DFT results

crystal, symmetry, system, theory, remark, result, experiment
hexagonal SnMoS4, P-6m2, -, PET-OMat-S+D3(BJ) (machine-learned potential), without LO-TO splitting, highest-frequency Γ mode without LO–TO splitting 412 1/cm, -
molybdenum disulfide, -, "isolated sheet, uniaxial ε = +0.75% along the shortest lattice translation", PET-OMat-S (machine-learned potential), without LO-TO splitting, highest-frequency Γ mode without LO–TO splitting 459 1/cm, -
alpha-BeI2, Ibam, -, PBE0@PBE, -, calculated lowest direct band-gap energy E_dir 5.759 eV, -
Ag2Ni3Sn2, C2/m, -0.75% uniaxial strain along [010], PET-OMat-S (machine-learned potential), -, total energy per atom referenced to zero strain 0.205 meV atom⁻¹; σ_uniaxial (tensile > 0) -0.488 GPa, -
hexagonal ordered Si0.5Sn0.5, P63mc, -, GGA-PBEsol, -, average volume per atom 26.9 A^3/atom, -
monoclinic TaRuS4, P21/c, -, GGA-PBEsol, -, enthalpy of formation -0.78 eV per atom, -
trigonal lithium tetraiodoindate, P-3m1, -, LDA, -, average volume per atom 30.9 A^3/atom, LiInI4 (P21/c): volume = 40.04 Å³/atom (diffraction)
orthorhombic Al4PAs2Sb, Pmm2, -, GGA-PBEsol, -, lattice parameter a 4.068 angstrom; lattice parameter b 4.069 angstrom; length of lattice vector c 11.47 angstrom; D_calc 3.589 g cm⁻³; average nearest-neighbour interatomic distance 2.466 angstrom, -
monoclinic Cu7Ga, P2/m, -, AM05, -, average volume per atom 11.6 A^3/atom, -
rock-salt ZrC, Fm-3m, -, GGA-PBE, -, average volume per atom 13.0 A^3/atom, "volume = 12.98 Å³/atom (298 K, diffraction)"
In3Al2GaSe6, -, "sheet, +1.5% biaxial strain in its plane", WC, -, total energy per atom referenced to zero strain 3.114 meV atom⁻¹; average in-plane stress (tensile positive) 1.141 N/m, -
tetragonal RhNi3CuAl5, P4mm, -, SevenNet-0 (machine-learned potential), -, lowest zone-center optical phonon frequency (negative if imaginary) 51.91 1/cm, -
rhombohedral gallium oxide, R3m, -, SCAN, -, average volume per atom 10.2 A^3/atom, "Ga2O3 (C2/m): volume = 10.44 Å³/atom (273 K, diffraction)"
tetragonal In2GaP3, I-4m2, under biaxial strain of -3% in the (001) plane, GGA-PBEsol, -, average volume per atom 22.8 A^3/atom, -
B4 magnesium oxide, -, -, LDA, -, calculated lowest direct band-gap energy E_dir 3.378 eV, "MgO (Fm-3m): band gap = 7.7 eV (direct, optical)"
cubic Sc4C3N, Pm-3m, -, MACE-MPA-0 (machine-learned potential), -, average volume per atom 12.6 A^3/atom, -
tetragonal Cr2Tl, I4/mmm, under biaxial strain of +1.5% in the (001) plane, GGA-PBEsol, -, mean density of states in a window of roughly ±0.2 eV centred on E_F 0.955 states/eV per atom; average band velocity magnitude at E_F 2.907 10⁵ m/s; total energy per atom referenced to zero strain 3.808 meV atom⁻¹; mean in-plane stress (negative in compression) 2.831 GPa, -
cubic tin nitride, I-43d, -, PET-OMAD-S+D3(BJ) (machine-learned potential), -, empirically predicted hardness H_V 3.819 GPa, "Sn3N4 (Fd-3m): nanoindentation hardness = 13 GPa (polycrystal, load 0.003 N, nanoindentation)"
trigonal MgZnSSe, P3m1, -, MACE-MPA-0 (machine-learned potential), -, enthalpy of formation -1.01 eV per atom, -
hexagonal NaZnCO3F, P-6m2, under 6 GPa, GGA-PBE, -, calculated lowest direct band-gap energy E_dir 2.381 eV, -
tetragonal Cu4GaNbO8, I-4m2, -, AM05, -, mean density of states in a window of roughly ±0.4 eV centred on E_F 0.335 states/eV per atom; electron spin polarization in an energy window around E_F -16.31 %; maximum site-projected spin moment 0.501 μ_B, -
orthorhombic PtRu5, Pmmm, -, GGA-PBE, -, average volume per atom 14.1 A^3/atom, -
monoclinic silica, C2/c, under biaxial strain of -1.5% in the (001) plane, GGA-PBEsol, -, average volume per atom 12.6 A^3/atom, unstrained SiO2 (C2/c): volume = 17.22 Å³/atom (diffraction)
orthorhombic SnGe2SiO8, Imm2, under 4 GPa, GGA-PBE, -, calculated E_g 1.91 eV, -
tetragonal Fe2Pt3Ni3, P-4m2, under biaxial strain of -1% in the (001) plane, PET-OMat-S (machine-learned potential), -, average volume per atom 12.7 A^3/atom, -
trigonal InGa2Sb3, P3m1, under 1.5 GPa, GGA-PBEsol, -, average volume per atom 29.7 A^3/atom, -
RbNaO8Br2, R3m, -, LDA, -, average electron effective mass 0.54 m_0, -
orthorhombic lithium orthotantalate, Pmn21, -, HSE06, -, calculated E_g 7.03 eV, "Li3TaO4 (alloy, Fm-3m): band gap = 4.65 eV"
rhombohedral CdZnSSe, R3m, -, HSE06@PBE, -, calculated lowest direct band-gap energy E_dir 2.129 eV, "Cd0.5Zn0.5S0.5Se0.5 (wurtzite, P63mc): band gap = 2.45 eV (film, 300 K, optical transmission)"
GaP, -, sheet, RPBE, -, calculated lowest direct band-gap energy E_dir 2.192 eV, -
orthorhombic FePtPdNi, Pmm2, -, EAM (force field), -, Hill-averaged shear modulus G_H 55.13 GPa; E_VRH 150.1 GPa; Poisson's ratio (Voigt–Reuss–Hill average) 0.361; longitudinal wave velocity of the polycrystalline aggregate 4.367 km s⁻¹; transverse sound velocity v_t of the polycrystalline aggregate 2.034 km s⁻¹; θ_D from the mean sound velocity 290.3 K, -
orthorhombic MoFeB2, Pmc21, under biaxial strain of +1% in the (100) plane, SevenNet-l3i5 (machine-learned potential), -, total energy per atom referenced to zero strain 2.461 meV atom⁻¹; mean in-plane stress (negative in compression) 4.189 GPa, -